Te2As2S in R-3m, #166, at 1 GPa / rev-vdW-DF2 (remark: without LO-TO splitting) / highest optical phonon frequency at Γ: 224 cm^-1
GaB4As2P2Sb in P1 / PBEsol / atomic volume: 15.0 Å^3/atom
K4SeS3 in P3m1 / PET-OMAD-S (machine-learned potential) / atomic volume: 30.0 Å^3/atom
Nb5Cr in Cmmm / PET-OMat-S (machine-learned potential) / K0: 179 GPa
Cu3C in P6_322, #182 / MACE-MPA-0 (machine-learned potential) / C44: 43.26 GPa / ν_VRH: 0.370 / polycrystalline longitudinal sound velocity: 4.782 km/s / polycrystalline transverse sound velocity: 2.172 km/s / Debye temperature derived from elastic moduli: 326.2 K
LuGeS in P4/nmm, #129 / PET-MAD-S 1.6 (machine-learned potential) / Voigt–Reuss–Hill shear modulus: 62.44 GPa / Young's modulus E in the Hill approximation: 151.8 GPa / C11: 187.0 GPa / C12: 46.22 GPa / C13: 41.68 GPa / C33: 168.2 GPa
Ga5N2P2As in R3m / HSEsol / atomic volume: 16.6 Å^3/atom
Sc4O in Pm-3m / MACE-MPA-0 (machine-learned potential) / atomic volume: 19.0 Å^3/atom
Fr2MoAgCl6 in Fm-3m, #225 / PBEsol+SOC / largest local spin magnetic moment μ_spin: 2.495 Bohr magnetons / highest atom-resolved orbital moment mL in absolute value: 0.079 Bohr magnetons
Ba2SrWO6 in Fm-3m, #225 / r2SCAN+D3(BJ)-ATM / atomic volume: 15.8 Å^3/atom
B5N2P2As in Imm2 / LDA (remark: doubtful: it includes the strain energy of another functional's geometry) / formation energy from the elements: -0.34 eV/atom
stannite-type silver zinc tin sulfide, +1% biaxial strain in the (110) plane / PBEsol / atomic volume: 22.5 Å^3/atom
rocksalt indium(III) nitride, -0.8% biaxial strain in the (110) plane / r2SCAN / atomic volume: 12.5 Å^3/atom; vs lab value: unstrained InN (P63mc): volume = 15.39 Å³/atom (diffraction)
CsC2O2 in C2/m, +2.4% uniaxial strain along [010], other dimensions held / N12-SX / computed electronic band gap: 4.31 eV
YCo2P2 in I4/mmm, #139 / PBEsol / net magnetic moment μ: 0.24 Bohr magnetons per atom
WC-type tantalum mononitride / PBEsol (remark: without LO-TO splitting) / highest optical phonon frequency at Γ: 555 cm^-1
MgYScNi2 in I-4m2 / PBEsol / atomic volume: 18.4 Å^3/atom
InGaAsBi in P3m1, #156 / WC / lowest zone-center optical phonon frequency (negative if imaginary): 29.47 cm^-1
InAl5N4Sb2 in R3, on the lattice of InAl5N4As2 / r2SCAN / mean NN distance: 1.962 Å / avg. NN distance at the Sb site (4 neighbors): 2.507 Å
RbKBaSrCl6 in R3, #146 / MS-PBEl / formation energy from the elements: -2.35 eV/atom
BaScS2F in P4/mmm / HSE06 / computed electronic band gap: 2.26 eV
Nb2Os3Sn2 in R3m, #160 / B3LYP+SOC / computed electronic band gap: 0.95 eV
MgCd2HgSeTe3 in Cm / evGW@r2SCAN / computed electronic band gap: 1.45 eV
LiVI3 in P6_3/mmc, #194 / r2SCAN (remark: not the ground state) / formation energy from the elements: -0.94 eV/atom
FeSi-type PtAl, -1.6% biaxial strain in the (111) plane / CHGNet 0.3.0 (machine-learned potential) / atomic volume: 14.8 Å^3/atom
Ba2CaO3 in C2/c / r2SCAN (remark: without LO-TO splitting) / highest optical phonon frequency at Γ: 565 cm^-1
LiSr2CuO4 in P4/mmm / HSE03+SOC / computed electronic band gap: 1.63 eV
Cu6SnSb in Fm-3m, on the lattice of Rh6SnSb / r2SCAN / mean NN distance: 2.776 Å / avg. NN distance at the Cu site (12 neighbors): 2.776 Å
rutile germania in P4_2/mnm, #136, +1.8% shear strain between [001] and [100] / rigid-ion Morse (force field) / lowest zone-center optical phonon frequency (negative if imaginary): 216.1 cm^-1
MgCu4P2 in P4_2/mnm, #136, -1.6% biaxial strain in the (001) plane / HSE06 / electronic DOS in a window of about ±0.4 eV centered on the Fermi energy: 0.081 states/eV per atom / strain energy: 3.824 meV per atom / direction-averaged in-plane stress σip (positive for tension): -2.916 GPa
In4AlAsSb4 in R3m, #160 / SOGGA / formation energy from the elements: -0.03 eV/atom
m-hafnia, -3.6% uniaxial strain along [100], other dimensions held / HSE06 / computed smallest valence-to-conduction band gap at the same k-point: 5.845 eV; vs lab value: unstrained HfO2 (monoclinic, P21/c): smallest direct gap = 5.61 eV (powder, 300 K, diffuse reflectance)